Calculated properties

According to hybrid DFT (HSE06), paraelectric barium monoaluminate ([0001] axis strained uniaxially by +3%) has a calculated lowest direct band-gap energy E_dir of 5.735 eV, a strain energy of 7.966 meV atom⁻¹ and a σ (uniaxial, tension positive) of 5.818 GPa. In experiments on unstrained BaAl2O4 (P63), the band gap is 5.8 eV (approximate). At the hybrid DFT (HSE06) level, alpha-ThSi2-type lanthanum digermanide ([001] axis strained uniaxially by +1%) (remark: doubtful) shows a DOS within ~0.2 eV of EF of 0.281 states/eV per atom. At the PET-OMat-S (machine-learned potential) level, RhTi3 (Pm-3m) (remark: doubtful: the cell is unstable against strain in DFT) shows a stiffness matrix element C11 of 129.5 GPa, a stiffness matrix element C12 of 161.4 GPa and a stiffness matrix element C44 of -30.02 GPa. At the hybrid DFT (HSE06) level, Mn3Pt (Pm-3m) ((110) plane strained biaxially by +3%) shows a calculated bandgap of 0.0 eV. Experimentally, unstrained Mn3Pt (cubic L1_2, Pm-3m) has a band gap of 0 eV (metallic, no gap).